Task: estimate the r2SCAN result for ordered Ta0.5Nb0.5C in No. 143.
Answer: DOS near EF (about ±0.4 eV) 0.470 states/eV per atom

Task: estimate the r2SCAN result for fcc cobalt.
Answer: DOS near EF (about ±0.4 eV) 0.737 states/eV per atom, spin polarisation near the Fermi level -64.75 % and largest on-site spin moment 1.969 Bohr magnetons
Experiment gives Co (cubic close-packed (fcc), nanocrystalline, Fm-3m) an ordered moment of 1.8 μB (film, 21.6 nm, for Co, 300 K, SQUID magnetometry).

Task: estimate the PBEsol result for SnSi3CGe3 in R3m.
Answer: DOS near EF (about ±0.4 eV) 0.052 states/eV per atom

Task: estimate the PBE result for TaMnAl10 in No. 149.
Answer: DOS near EF (about ±0.4 eV) 0.285 states/eV per atom

Task: estimate the PBE result for Nb3Co3Ge2Si in No. 189 (remark: doubtful: the average over energy may be far from the value at the Fermi level itself, and can even change the other way).
Answer: DOS near EF (about ±0.4 eV) 0.826 states/eV per atom

Task: estimate the PBE result for a neutral Ta vacancy (6-fold site) in Ta2NbN3 in P-6 (36-atom cell).
Answer: DOS near EF (about ±0.4 eV) 0.199 states/eV per atom

Task: estimate the PBE result for the neutral point defect v_{O} (next to 2 Hf and 1 Ir) in HfRu2IrO8 in No. 47 (calculated in a cell of 24 atoms).
Answer: DOS near EF (about ±0.4 eV) 0.601 states/eV per atom

Q: What does SCAN give for the neutral point defect Ta_{i} in TaNbC in No. 156 (calculated in a cell of 27 atoms)?
A: The DOS near EF (about ±0.4 eV) is 0.355 states/eV per atom.

Task: estimate the r2SCAN result for Cr5Te5S3 in No. 8.
Answer: DOS near EF (about ±0.4 eV) 0.257 states/eV per atom, spin polarisation near the Fermi level 67.07 % and largest on-site spin moment 2.838 Bohr magnetons

Task: estimate the r2SCAN result for Al4N3P in No. 38.
Answer: DOS near EF (about ±0.4 eV) 0.046 states/eV per atom

Q: What does PBE give for the neutral point defect v_{Hf} in HfOs in No. 166 (+2% biaxial strain in the (111) plane, 32-atom supercell)?
A: The DOS near EF (about ±0.4 eV) is 0.337 states/eV per atom.

Q: What does SCAN give for HfTa2C3 in No. 10?
A: The DOS near EF (about ±0.4 eV) is 0.269 states/eV per atom.

Task: estimate the r2SCAN result for Si3CGe2 in No. 119.
Answer: DOS near EF (about ±0.4 eV) 0.086 states/eV per atom

Task: estimate the LDA result for the point defect Sc_{Ti} (site 1 of 2) in ordered TiSi0.75Ge0.25 in No. 65 (doped with 12.5% scandium).
Answer: DOS near EF (about ±0.4 eV) 0.611 states/eV per atom

Task: estimate the r2SCAN result for a neutral Ni interstitial in LaNiSi in I41md (30-atom cell).
Answer: DOS near EF (about ±0.4 eV) 0.612 states/eV per atom

Task: estimate the PBEsol result for the point defect Hf_{Ti} in hcp titanium (doped at 1 in 36, biaxially strained by +1.6% in the (0001) plane).
Answer: DOS near EF (about ±0.4 eV) 1.212 states/eV per atom

Q: What does PBE give for the neutral point defect v_{Ba} in ordered Ba0.5Sr0.5Si2 in No. 10 (calculated in a cell of 24 atoms)?
A: The DOS near EF (about ±0.4 eV) is 0.351 states/eV per atom.

Task: estimate the PBE result for pyrite-type nickel diarsenide in No. 205.
Answer: DOS near EF (about ±0.4 eV) 0.306 states/eV per atom

Task: estimate the vdW-DF result for the point defect Y_{Ba} in ordered Ba0.5Ca0.5Si2 in No. 10 (sublattice concentration 1/4).
Answer: DOS near EF (about ±0.4 eV) 0.256 states/eV per atom

Task: estimate the vdW-DF-cx result for a neutral S vacancy (next to 3 Ta) in TaMoS2Se2 in P3m1 (24-atom cell) (remark: doubtful).
Answer: DOS near EF (about ±0.4 eV) 0.332 states/eV per atom

Q: What does r2SCAN give for the point defect Ga_{Si} in GeSiC in No. 12 (doped with 25% gallium)?
A: The DOS near EF (about ±0.4 eV) is 0.064 states/eV per atom.

Task: estimate the r2SCAN result for the neutral point defect v_{C} (next to 1 Hf, 2 Nb and 3 Ta) in HfTa2NbC4 in No. 12 (calculated in a cell of 32 atoms).
Answer: DOS near EF (about ±0.4 eV) 0.300 states/eV per atom

Q: What does PBE give for Pd substituting for Ir in A15 Ti3Ir in Pm-3n (1 in 8)?
A: The DOS near EF (about ±0.4 eV) is 1.331 states/eV per atom.

Q: What does PBEsol give for Si2CGe in No. 160?
A: The DOS near EF (about ±0.4 eV) is 0.142 states/eV per atom.

Q: What does PBE give for the point defect Mn_{Ni} (site 3 of 3) in Fe2Co3Ni3 in No. 47 (doped with 16.7% manganese)?
A: The DOS near EF (about ±0.4 eV) is 0.974 states/eV per atom, the spin polarisation near the Fermi level is -40.24 %, the total spin magnetic moment of the cell is 26.33 Bohr magnetons and the largest on-site spin moment is 2.920 Bohr magnetons.

Q: What does PBEsol give for the point defect In_{Si} (next to 3 C) in GeSi2C2 in No. 160 (doped with 25% indium)?
A: The DOS near EF (about ±0.4 eV) is 0.131 states/eV per atom.

Task: estimate the optB88-vdW result for the neutral point defect v_{Re} in Na2Re2AsP in No. 99 (+3% biaxial strain in the (001) plane, 24-atom supercell).
Answer: DOS near EF (about ±0.4 eV) 0.541 states/eV per atom

Task: estimate the PBEsol result for Cl substituting for Te (site 2 of 2) in In4Te3 in R-3m (8.33% Cl).
Answer: DOS near EF (about ±0.4 eV) 0.414 states/eV per atom

Q: What does optB86b-vdW give for ZrV2 in No. 141 ((001) biaxial strain, ε∥ = +2.4%)?
A: The DOS near EF (about ±0.4 eV) is 1.789 states/eV per atom.

Task: estimate the PBE result for the point defect Ti_{Hf} in HfTe2 (hafnium ditelluride) in No. 164 (sublattice concentration 1/9).
Answer: DOS near EF (about ±0.4 eV) 0.300 states/eV per atom

Task: estimate the PBEsol result for the neutral point defect H_{i} in Ta2Nb3CN4 in No. 8 (calculated in a cell of 30 atoms).
Answer: DOS near EF (about ±0.4 eV) 0.240 states/eV per atom

Q: What does r2SCAN give for the point defect Br_{Te} in ordered Bi2Te0.5Se0.5 in No. 164 (doped with 25% bromine) (remark: doubtful)?
A: The DOS near EF (about ±0.4 eV) is 0.386 states/eV per atom.